Computed values

HSE06 run on orthorhombic ZnSiSbAs (I2₁2₁2₁, no. 24) finished: calculated smallest direct gap = 1.064 eV
PBEsol+D3(BJ) run on trigonal Zn₄S₂SeTe (P3m1, no. 156), uniaxially strained by -2% along [0001] finished: calculated smallest direct gap = 0.323 eV
GW (G0W0@PBE) run on rhombohedral Sc₂O₃ (scandium oxide) (R3̄c, no. 167) finished: calculated smallest direct gap = 6.554 eV [expt.: Sc2O3 (cubic, Ia-3): band gap 6.0 eV]
vdW-DF-C09 run on triclinic Fe₃AlInSi₃ (iron aluminum indium silicide) (P1̄, no. 2), ε_biax = -1% in the (001) plane finished: calculated smallest direct gap = 0.183 eV
r2SCAN0 run on delafossite LaCuO₂ (R3̄m, no. 166), ε_biax = -3% in the (112̄0) plane finished: calculated smallest direct gap = 4.882 eV
r²SCAN run on trigonal Tl₃ClBr₂ (P3̄m1, no. 164) finished: calculated smallest direct gap = 2.553 eV
HSE06+D3(BJ) run on Hf2Sn3Se10 (P-3m1) finished: calculated smallest direct gap = 1.655 eV
B1WC run on tetragonal Ca₄AsSe₂Cl (I4/mmm, no. 139) finished: calculated smallest direct gap = 2.271 eV
r²SCAN run on monoclinic Zn₂Cd₃SeTe₄ (Cm, no. 8) finished: calculated smallest direct gap = 1.220 eV
HSE06 run on hemusite (Cu₆SnMoS₈) finished: calculated smallest direct gap = 1.842 eV, hole mass (harmonic mean over directions) = 0.622 m_e
LDA run on orthorhombic Sn₂SeTe (Pmn2₁, no. 31), uniaxially strained by +0.8% along [100] finished: calculated smallest direct gap = 0.684 eV
PBEsol run on Mg4SnS2Se3 (R-3m) finished: calculated smallest direct gap = 1.633 eV
DD-r2SCANH run on orthorhombic CClF₃ (Cmc2₁, no. 36), P = 6 GPa finished: calculated smallest direct gap = 11.63 eV
GW (G0W0@PBEsol) run on AgSO3 (P21/m) finished: calculated smallest direct gap = 2.841 eV
HSE06+D3 run on triclinic C₆H₈O₄ (P1, no. 1), P = 2 GPa finished: calculated smallest direct gap = 4.783 eV
TASK run on rhombohedral Pb₂Sn₂S₃Se (R3̄m, no. 166) finished: calculated smallest direct gap = 0.685 eV
evGW@r2SCAN run on rhombohedral Sr₃Sb₂O₈ (R3̄m, no. 166), ε_biax = -2% in the (0001) plane finished: calculated smallest direct gap = 5.697 eV
HSE06 run on cubic ThRhAs (thorium rhodium arsenide) (F4̄3m, no. 216) finished: calculated smallest direct gap = 1.417 eV, hole mass (harmonic mean over directions) = 0.227 m_e
HSE06 run on orthorhombic RbAu₂PSe₄ (I222, no. 23), ε_biax = +0.75% in the (001) plane finished: calculated smallest direct gap = 2.306 eV, hole mass (harmonic mean over directions) = 0.685 m_e, energy relative to the unstrained cell = 0.413 meV/atom, mean in-plane stress, positive in tension = 0.287 GPa
HSE06@PBE run on trigonal Mo₂SSe₃ (P3m1, no. 156), ε_biax = +1.5% in the (0001) plane finished: calculated smallest direct gap = 1.395 eV
B3PW91 run on scheelite-type BaMoO₄, ε_biax = +1.5% in the (001) plane finished: calculated smallest direct gap = 5.981 eV [expt.: unstrained BaMoO4 (scheelite, I41/a): optical gap 4.3 eV (powder, solid-state synthesis at 900 C, crystallite size 154 nm, UV-Vis absorption)]
HSE06 run on tetragonal Y₂Sc₃GaN₆ (yttrium scandium gallium nitride) (P4mm, no. 99), P = 5 GPa finished: calculated smallest direct gap = 1.208 eV
LDA run on orthorhombic CdZnTe₂ (cadmium zinc telluride) (Pna2₁, no. 33), uniaxially strained by -3.6% along [001] finished: calculated smallest direct gap = 0.751 eV
HSE06+D3 run on monoclinic Hf₂Pt₃SSe₉ (Cm, no. 8) finished: calculated smallest direct gap = 1.350 eV
DD-r2SCANH run on monoclinic SeBr₃ (Cm, no. 8) finished: calculated smallest direct gap = 2.898 eV
HSE06+D3 run on monoclinic AlGaTe₂ (aluminum gallium telluride) (Cm, no. 8), ε_biax = -1.5% in the (001) plane finished: calculated smallest direct gap = 2.229 eV, hole mass (harmonic mean over directions) = 0.343 m_e, energy relative to the unstrained cell = 4.012 meV/atom, mean in-plane stress, positive in tension = -1.364 GPa
r²SCAN run on C3Si (Pmma), +4.5% biaxial strain in the (001) plane finished: calculated smallest direct gap = 0.919 eV
BLYP run on trigonal SrNb₂O₆ (strontium niobium oxide) (P3̄1m, no. 162) finished: calculated smallest direct gap = 3.623 eV [expt.: SrNb2O6 (P21/c): band gap 4.18 eV (powder, UV-vis diffuse reflectance absorption edge)]
HSE06 run on monoclinic InAl₂GaAs₂Bi₂ (Cm, no. 8) finished: calculated smallest direct gap = 0.185 eV
HSE06 run on triclinic NaC₉H₇O₇ (P1̄, no. 2) finished: calculated smallest direct gap = 4.473 eV
PBE0 run on rock-salt CaO (Fm-3m), -2.4% uniaxial strain along [110] finished: calculated smallest direct gap = 6.400 eV [expt.: unstrained CaO (NaCl structure, Fm-3m): smallest direct gap 6.88 eV (2 K, at X)]
B1WC run on monoclinic Mg₂Cd₂ZnSe₅ (magnesium cadmium zinc selenide) (Cm, no. 8) finished: calculated smallest direct gap = 2.304 eV